{"compound": "AuCuCoSn", "space_group": "P3m1", "system": "at 15 GPa", "method": "DFT (r2SCAN)", "lattice parameter a [Å]": 3.847, "lattice constant c [Å]": 4.777, "volumetric mass density [g cm⁻³]": 11.88, "mean nearest-neighbour distance [Å]": 2.434, "minimum first-shell coordination distance d_min of Au [Å]": 2.509, "distance from gold to the furthest atom in its first coordination sphere [Å]": 2.532}
{"compound": "LaPdCuZn", "space_group": "No. 160", "system": "-3.6% biaxial strain parallel to (11-20)", "method": "DFT (r2SCAN)", "lattice parameter a [Å]": 4.280, "lattice constant c [Å]": 14.09, "volumetric mass density [g cm⁻³]": 8.071, "mean nearest-neighbour distance [Å]": 2.590, "minimum first-shell coordination distance d_min of Cu [Å]": 2.470, "distance from copper to the furthest atom in its first coordination sphere [Å]": 3.132}
{"compound": "ZnIn2Se4", "space_group": "P-42m", "method": "DFT (r2SCAN)", "lattice parameter a [Å]": 5.800, "lattice constant c [Å]": 5.703, "volumetric mass density [g cm⁻³]": 5.287, "mean nearest-neighbour distance [Å]": 2.513, "experiment": "ZnIn2Se4 (I-4): density = 5.36 g/cm³ (direct experimental density, not x-ray)"}
{"compound": "AlPOTeSe2", "space_group": "P1", "method": "DFT (r2SCAN)", "lattice parameter a [Å]": 5.479, "unit-cell edge length b [Å]": 5.879, "lattice constant c [Å]": 6.220, "volumetric mass density [g cm⁻³]": 3.809, "mean nearest-neighbour distance [Å]": 1.964}
{"compound": "MnIr2", "space_group": "Cmmm", "system": "+2.4% uniaxial strain along [010]", "method": "DFT (r2SCAN)", "lattice parameter a [Å]": 3.804, "unit-cell edge length b [Å]": 11.90, "lattice constant c [Å]": 3.724, "volumetric mass density [g cm⁻³]": 17.32, "mean nearest-neighbour distance [Å]": 2.662, "distance from iridium to the furthest atom in its first coordination sphere [Å]": 2.776}
{"compound": "NaIn2GaI4", "space_group": "No. 10", "system": "+1.5% axial strain in the [001] direction", "method": "DFT (r2SCAN)", "lattice parameter a [Å]": 8.157, "unit-cell edge length b [Å]": 4.718, "lattice constant c [Å]": 8.520, "volumetric mass density [g cm⁻³]": 4.444, "mean nearest-neighbour distance [Å]": 3.329, "minimum first-shell coordination distance d_min of In [Å]": 3.465}
{"compound": "ScGaAl2N4", "space_group": "No. 156", "system": "-1% axial strain in the [0001] direction", "method": "DFT (r2SCAN)", "lattice parameter a [Å]": 3.224, "lattice constant c [Å]": 10.28, "volumetric mass density [g cm⁻³]": 4.033, "mean nearest-neighbour distance [Å]": 1.924, "minimum first-shell coordination distance d_min of Al [Å]": 1.888, "distance from aluminum to the furthest atom in its first coordination sphere [Å]": 1.940}
{"compound": "vanadium diphosphide (VP2)", "space_group": "No. 12", "method": "DFT (r2SCAN)", "lattice parameter a [Å]": 8.411, "unit-cell edge length b [Å]": 3.112, "lattice constant c [Å]": 7.156, "volumetric mass density [g cm⁻³]": 4.586, "mean nearest-neighbour distance [Å]": 2.370, "angle between the a and c axes of the conventional cell [deg]": 119.2, "experiment": "a = 8.463, b = 3.105, c = 7.169 Å (Rietveld refinement of powder XRD, on the paper's own axes), density = 4.557 g/cm³ (X-ray)"}
{"compound": "Sc6As2PSe3", "space_group": "No. 12", "system": "+1.2% axial strain in the [100] direction", "method": "DFT (r2SCAN)", "lattice parameter a [Å]": 12.30, "unit-cell edge length b [Å]": 5.422, "lattice constant c [Å]": 7.656, "volumetric mass density [g cm⁻³]": 4.711, "mean nearest-neighbour distance [Å]": 2.692, "minimum first-shell coordination distance d_min of P [Å]": 2.663}
{"compound": "BeZnSeTe", "space_group": "No. 160", "system": "+1.5% axial strain in the [1-100] direction", "method": "DFT (r2SCAN)", "lattice parameter a [Å]": 4.049, "lattice constant c [Å]": 19.50, "volumetric mass density [g cm⁻³]": 5.104, "mean nearest-neighbour distance [Å]": 2.343, "minimum first-shell coordination distance d_min of Se [Å]": 2.223, "distance from selenium to the furthest atom in its first coordination sphere [Å]": 2.476}
{"compound": "Sc4AsSe3", "space_group": "No. 65", "system": "+2% biaxial strain parallel to (001)", "method": "DFT (r2SCAN)", "lattice parameter a [Å]": 7.911, "unit-cell edge length b [Å]": 11.17, "lattice constant c [Å]": 3.805, "volumetric mass density [g cm⁻³]": 4.857, "mean nearest-neighbour distance [Å]": 2.710, "minimum first-shell coordination distance d_min of Se [Å]": 2.747}
{"compound": "Na3Ag3Sb2", "space_group": "No. 166", "method": "hybrid DFT (HSE06)", "lattice parameter a [Å]": 5.774, "lattice constant c [Å]": 22.02, "volumetric mass density [g cm⁻³]": 4.983, "mean nearest-neighbour distance [Å]": 2.969, "minimum first-shell coordination distance d_min of Sb [Å]": 2.735, "distance from antimony to the furthest atom in its first coordination sphere [Å]": 2.735}
{"compound": "two-layer pseudowollastonite (calcium metasilicate)", "method": "DFT (r2SCAN)", "lattice parameter a [Å]": 11.81, "unit-cell edge length b [Å]": 6.846, "lattice constant c [Å]": 10.51, "volumetric mass density [g cm⁻³]": 2.923, "mean nearest-neighbour distance [Å]": 1.742, "angle between the a and c axes of the conventional cell [deg]": 111.3, "experiment": "density = 2.899 g/cm³ (pseudowollastonite, 298 K, X-ray)"}
{"compound": "Sr3InO", "space_group": "No. 221", "method": "DFT (r2SCAN)", "lattice parameter a [Å]": 5.207, "volumetric mass density [g cm⁻³]": 4.630, "mean nearest-neighbour distance [Å]": 2.819}
{"compound": "V6PtNi", "space_group": "No. 200", "method": "DFT (r2SCAN)", "lattice parameter a [Å]": 4.715, "volumetric mass density [g cm⁻³]": 8.861, "mean nearest-neighbour distance [Å]": 2.390}
{"compound": "D022 VNi3", "space_group": "No. 139", "system": "+0.75% biaxial strain parallel to (001)", "method": "DFT (r2SCAN)", "lattice parameter a [Å]": 3.516, "lattice constant c [Å]": 7.073, "volumetric mass density [g cm⁻³]": 8.623, "mean nearest-neighbour distance [Å]": 2.486, "minimum first-shell coordination distance d_min of Ni [Å]": 2.486, "distance from nickel to the furthest atom in its first coordination sphere [Å]": 2.493, "experiment": "unstrained VNi3 (I4/mmm): a = 3.543, c = 7.221 Å"}
{"compound": "B2 PdCu", "space_group": "No. 221", "method": "DFT (r2SCAN)", "lattice parameter a [Å]": 2.980, "volumetric mass density [g cm⁻³]": 10.67, "mean nearest-neighbour distance [Å]": 2.581, "experiment": "a = 2.995 Å (CsCl type (B2))"}
{"compound": "Zr2Ni4ZnAl", "space_group": "P-3m1", "method": "DFT (r2SCAN)", "lattice parameter a [Å]": 4.068, "lattice constant c [Å]": 8.019, "volumetric mass density [g cm⁻³]": 7.362, "mean nearest-neighbour distance [Å]": 2.502}
{"compound": "ScZn2", "space_group": "No. 191", "system": "-2% biaxial strain parallel to (0001)", "method": "DFT (r2SCAN)", "lattice parameter a [Å]": 4.221, "lattice constant c [Å]": 3.243, "volumetric mass density [g cm⁻³]": 5.832, "mean nearest-neighbour distance [Å]": 2.600, "minimum first-shell coordination distance d_min of Zn [Å]": 2.437, "distance from zinc to the furthest atom in its first coordination sphere [Å]": 2.437}
{"compound": "hexagonal chromium disilicide", "method": "DFT (r2SCAN)", "lattice parameter a [Å]": 4.365, "lattice constant c [Å]": 6.314, "volumetric mass density [g cm⁻³]": 5.171, "mean nearest-neighbour distance [Å]": 2.452, "experiment": "a = 4.428, c = 6.363 Å (hexagonal), density = 5 g/cm³ (300 K)"}
{"compound": "Al3As2Sb", "space_group": "No. 186", "method": "DFT (r2SCAN)", "lattice parameter a [Å]": 4.120, "lattice constant c [Å]": 20.39, "volumetric mass density [g cm⁻³]": 3.905, "mean nearest-neighbour distance [Å]": 2.497}
{"compound": "Cd2HgSSe2", "space_group": "No. 156", "method": "DFT (r2SCAN)", "lattice parameter a [Å]": 4.287, "lattice constant c [Å]": 10.51, "volumetric mass density [g cm⁻³]": 6.109, "mean nearest-neighbour distance [Å]": 2.608}
{"compound": "MgCu2HfTe4", "space_group": "No. 121", "system": "-3% biaxial strain parallel to (001)", "method": "DFT (r2SCAN)", "lattice parameter a [Å]": 6.045, "lattice constant c [Å]": 12.78, "volumetric mass density [g cm⁻³]": 5.975, "mean nearest-neighbour distance [Å]": 2.628, "minimum first-shell coordination distance d_min of Hf [Å]": 2.735, "distance from hafnium to the furthest atom in its first coordination sphere [Å]": 2.735}
{"compound": "PtSO4", "space_group": "I-4", "method": "DFT (r2SCAN)", "lattice parameter a [Å]": 6.001, "lattice constant c [Å]": 4.067, "volumetric mass density [g cm⁻³]": 6.600, "mean nearest-neighbour distance [Å]": 1.573}
{"compound": "NbV3Ni8", "space_group": "Immm", "system": "-0.5% biaxial strain in the (001) plane", "method": "DFT (r2SCAN)", "lattice parameter a [Å]": 4.262, "unit-cell edge length b [Å]": 7.623, "lattice constant c [Å]": 8.604, "volumetric mass density [g cm⁻³]": 8.498, "mean nearest-neighbour distance [Å]": 2.446, "minimum first-shell coordination distance d_min of Nb [Å]": 2.480}
{"compound": "C5N4", "space_group": "No. 161", "method": "r2SCAN+D3(BJ)", "lattice parameter a [Å]": 8.772, "lattice constant c [Å]": 11.40, "volumetric mass density [g cm⁻³]": 1.522, "mean nearest-neighbour distance [Å]": 1.185, "experiment": "a = 9.062, c = 11.625 Å"}
{"compound": "TiNb2CN2", "space_group": "No. 139", "method": "DFT (r2SCAN)", "lattice parameter a [Å]": 3.094, "lattice constant c [Å]": 13.32, "volumetric mass density [g cm⁻³]": 7.129, "mean nearest-neighbour distance [Å]": 2.126}
{"compound": "γ-selenium(IV) oxide", "method": "r2SCAN+D3(BJ)", "lattice parameter a [Å]": 5.088, "unit-cell edge length b [Å]": 4.509, "lattice constant c [Å]": 14.78, "volumetric mass density [g cm⁻³]": 4.348, "mean nearest-neighbour distance [Å]": 1.683, "experiment": "SeO2 (downeyite, P42/mbc): density = 4.161 g/cm³ (X-ray)"}
{"compound": "AlBP2", "space_group": "No. 115", "system": "-0.5% biaxial strain parallel to (001)", "method": "DFT (r2SCAN)", "lattice parameter a [Å]": 3.470, "lattice constant c [Å]": 5.225, "volumetric mass density [g cm⁻³]": 2.633, "mean nearest-neighbour distance [Å]": 2.114, "minimum first-shell coordination distance d_min of B [Å]": 2.050, "distance from boron to the furthest atom in its first coordination sphere [Å]": 2.050}
{"compound": "tantalum disilicide (TaSi2)", "space_group": "No. 70", "method": "DFT (r2SCAN)", "lattice parameter a [Å]": 4.768, "unit-cell edge length b [Å]": 8.508, "lattice constant c [Å]": 8.610, "volumetric mass density [g cm⁻³]": 9.020, "mean nearest-neighbour distance [Å]": 2.532, "minimum first-shell coordination distance d_min of Ta [Å]": 2.604, "experiment": "TaSi2 (P6222): density = 9.08 g/cm³"}
{"compound": "rhombohedral double perovskite Ba2BiTaO6", "system": "at a pressure of 10 GPa", "method": "DFT (r2SCAN)", "lattice parameter a [Å]": 5.987, "lattice constant c [Å]": 14.30, "volumetric mass density [g cm⁻³]": 8.535, "mean nearest-neighbour distance [Å]": 2.137, "minimum first-shell coordination distance d_min of Ta [Å]": 1.970, "distance from tantalum to the furthest atom in its first coordination sphere [Å]": 1.970}
{"compound": "Cd3Zn2Se3STe", "space_group": "No. 8", "system": "+2% axial strain in the [010] direction", "method": "hybrid DFT (HSE06)", "lattice parameter a [Å]": 22.15, "unit-cell edge length b [Å]": 4.311, "lattice constant c [Å]": 5.873, "volumetric mass density [g cm⁻³]": 5.309, "mean nearest-neighbour distance [Å]": 2.519, "minimum first-shell coordination distance d_min of Cd [Å]": 2.563}